Simulation summary

K<sub>2</sub>WF<sub>6</sub> (P-62m, hexagonal) was studied in DFT (PBEsol), where its density of states within about 0.2 eV of the Fermi level equals 1.019 states/eV per atom.
K2Na2CuPdS4 (Cm) was studied in BEEF-vdW, where its density of states within about 0.2 eV of the Fermi level equals 0.276 states/eV per atom.
Within HSE06 hybrid DFT, ZrCdAl2 (P4/mmm) is found to have a density of states within about 0.2 eV of the Fermi level of 0.214 states/eV per atom, a mean Fermi velocity of 9.509 10⁵ m/s, a shear modulus (Hill average) of 70.54 GPa, a Young's modulus (Hill average) of 172.1 GPa, an elastic constant C11 of 192.9 GPa and an elastic constant C12 of 63.62 GPa.
Within DFT (PBEsol), W<sub>3</sub>CAs (Cmcm, orthorhombic) is found to have a density of states within about 0.2 eV of the Fermi level of 0.623 states/eV per atom.
BiTaSe4 (C2/m) was studied in rev-vdW-DF2, where its density of states within about 0.2 eV of the Fermi level equals 0.203 states/eV per atom.
Within PBEsol+SOC, TaMoCo5Ni (P4/mmm) is found to have a density of states within about 0.2 eV of the Fermi level of 0.807 states/eV per atom, a largest spin moment on one atom of 0.305 μB and a largest orbital moment on one atom, in size of 0.010 μB.
TaNbReS<sub>6</sub> (Cm, monoclinic) was studied in r2SCAN+D3(BJ), where its density of states within about 0.2 eV of the Fermi level equals 0.246 states/eV per atom.
Within DFT (PBEsol), Hf<sub>2</sub>OBr<sub>5</sub> (I4/mmm, tetragonal) is found to have a density of states within about 0.2 eV of the Fermi level of 0.329 states/eV per atom.
Within DFT-LDA, stannite-type copper manganese tin sulfide is found to have a density of states within about 0.2 eV of the Fermi level of 0.180 states/eV per atom, a spin polarisation near the Fermi level of 27.98 % and a largest spin moment on one atom of 4.167 μB. When it is measured, the ordered moment is 4.28 μB (single crystal, for Mn, 2 K, single-crystal neutron diffraction).
PdInSn<sub>4</sub> (P4/mmm, tetragonal) was studied in DFT-LDA, where its density of states within about 0.2 eV of the Fermi level equals 0.415 states/eV per atom, its elastic constant C11 equals 84.51 GPa, its elastic constant C12 equals 66.31 GPa, its elastic constant C13 equals 58.48 GPa, its elastic constant C33 equals 81.27 GPa and its elastic constant C44 equals -10.16 GPa.
Within DFT-LDA, TaMnAu<sub>6</sub> (C2/m, monoclinic) is found to have a density of states within about 0.2 eV of the Fermi level of 0.506 states/eV per atom, a spin polarisation near the Fermi level of -24.15 % and a largest spin moment on one atom of 3.867 μB.
Within DFT (PBEsol), Fe<sub>5</sub>RhPd<sub>2</sub> (I4/mmm, tetragonal) is found to have a density of states within about 0.2 eV of the Fermi level of 1.081 states/eV per atom, a spin polarisation near the Fermi level of -53.13 % and a largest spin moment on one atom of 2.853 μB.
Within optB88-vdW, Sc<sub>4</sub>Sb<sub>2</sub>PS (P4/mmm, tetragonal) (using the Sc<sub>4</sub>Sb<sub>2</sub>PSe cell parameters) is found to have a density of states within about 0.2 eV of the Fermi level of 0.305 states/eV per atom.
Within AM05, CoNi<sub>2</sub>Ga (P4/mmm, tetragonal) (-3% (001) biaxial strain, out-of-plane dimension fixed) is found to have a density of states within about 0.2 eV of the Fermi level of 1.062 states/eV per atom, a mean Fermi velocity of 2.245 10⁵ m/s, a spin polarisation near the Fermi level of -48.67 %, a largest spin moment on one atom of 1.047 μB, an energy relative to the unstrained cell of 30.68 meV/atom and a mean in-plane stress, positive in tension of -15.66 GPa.
Within r2SCAN-L, TaWSi<sub>2</sub>C<sub>4</sub> (P3m1, trigonal) is found to have a density of states within about 0.2 eV of the Fermi level of 0.301 states/eV per atom.
CaFeRhP2 (I-4m2) was studied in DFT (PBEsol), where its density of states within about 0.2 eV of the Fermi level equals 0.479 states/eV per atom.
Within DFT-LDA, MoFeIrGe (F-43m, cubic) (remark: not the ground state) is found to have a density of states within about 0.2 eV of the Fermi level of 1.187 states/eV per atom, a mean Fermi velocity of 2.007 10⁵ m/s, a spin polarisation near the Fermi level of -29.05 % and a largest spin moment on one atom of 1.995 μB.
NbIrCo<sub>2</sub> (Amm2, orthorhombic) was studied in vdW-DF-C09, where its density of states within about 0.2 eV of the Fermi level equals 0.828 states/eV per atom.
TiCoSi (P-62m, hexagonal) ((10-10) in-plane biaxial strain of -4.5%) was studied in DFT (PBEsol), where its density of states within about 0.2 eV of the Fermi level equals 0.824 states/eV per atom, its energy relative to the unstrained cell equals 65.80 meV/atom and its mean in-plane stress, positive in tension equals -18.34 GPa.
Ni<sub>6</sub>SiSb (P4/mmm, tetragonal) was studied in WC, where its density of states within about 0.2 eV of the Fermi level equals 0.530 states/eV per atom.
Within HSE06 hybrid DFT, NiO<sub>2</sub>F (C222<sub>1</sub>, orthorhombic) is found to have a density of states within about 0.2 eV of the Fermi level of 0.363 states/eV per atom.
Within HSE06 hybrid DFT, hcp aluminum (P6<sub>3</sub>/mmc, hexagonal) (applied [0001]–[11-20] shear of +3.6%) is found to have a density of states within about 0.2 eV of the Fermi level of 0.355 states/eV per atom and a mean Fermi velocity of 16.45 10⁵ m/s.
ordered Zn<sub>0.5</sub>Cd<sub>0.5</sub>As<sub>4</sub> (P-1, triclinic) was studied in DFT (PBEsol), where its density of states within about 0.2 eV of the Fermi level equals 0.102 states/eV per atom.
Within r2SCAN meta-GGA, Ti2ZnN (P63/mmc) (+2% biaxial strain in the (0001) plane) is found to have a density of states within about 0.2 eV of the Fermi level of 0.435 states/eV per atom, an energy relative to the unstrained cell of 10.75 meV/atom and a mean in-plane stress, positive in tension of 6.771 GPa.